crystal  symmetry  system  theory  remark  result  observed
monoclinic C24H16S2  P2_1/c  at a pressure of 0.5 GPa  HSE06+D3  -  V/N 10 Å³ per atom  C24H16S2 (P21/c) at ambient pressure: volume = 10.14 Å³/atom (293 K, diffraction)
trigonal Ti2W7  P-3m1  -  PET-OMat-S (machine-learned potential)  -  lowest optical-branch frequency at the BZ center (negative for an imaginary mode) 95.57 cm-1  -
monoclinic HgPd5  C2/m  -  r2SCAN  -  calculated bandgap energy 0.0 eV  -
Mn2PtCu8  C2/m  -  r2SCAN  not the ground state  E_form -0.1 eV/atom  -
orthorhombic B2Ni2Y  Fddd  +2% [001] uniaxial strain  HSE06  -  V/N 12 Å³ per atom  -
InSb4Te7  P-3m1  -0.8% biaxial strain in the (0001) plane  OFR2  -  average DOS within approximately ±0.4 eV of the Fermi level 0.242 states/eV per atom  -
Ge2SnSSe2  C2  C2 order with 50% unlike pairs  optB86b-vdW  doubtful: it includes the strain energy of another functional's geometry  E_form -0.3 eV/atom  -
tetragonal Br5IrK2  P4/mmm  -  PBEsol  -  V/N 32 Å³ per atom  -
monoclinic Ag2PtTi  P2_1/m  -  PBEsol  without LO-TO splitting  highest optical phonon frequency at Γ 243 cm-1  -
monoclinic Ba2SnTe3  C2/c  -  AM05  doubtful: it includes the strain energy of another functional's geometry  E_form -1.3 eV/atom  -
monoclinic Cl7SrTa  P2_1/m  -  LDA  doubtful: it includes the strain energy of another functional's geometry  E_form -1.9 eV/atom  -
Ca4MgTe5  R-3m  at 6 GPa  HSE06  -  calculated minimum vertical band gap 3.021 eV  -
rhombohedral CuS  R3m  -  PBEsol  -  spectral reflectance at 589 nm 84.09 %; n at 589 nm 0.215; k at 589 nm 1.981; n at 193 nm 2.072; k at 193 nm 1.718  -
rhombohedral HgPb5SSe5  R3  -  HSE06  -  calculated minimum vertical band gap 1.826 eV  -
rhombohedral C4OTi5  R-3m  -  PBEsol  -  V/N 10 Å³ per atom  -
tetragonal Ag2AlTi  P4/mmm  -  LAK  -  average DOS within approximately ±0.2 eV of the Fermi level 0.479 states/eV per atom; average Fermi velocity 6.180 10⁵ m/s; maximum site-projected spin moment 0.952 μ_B  -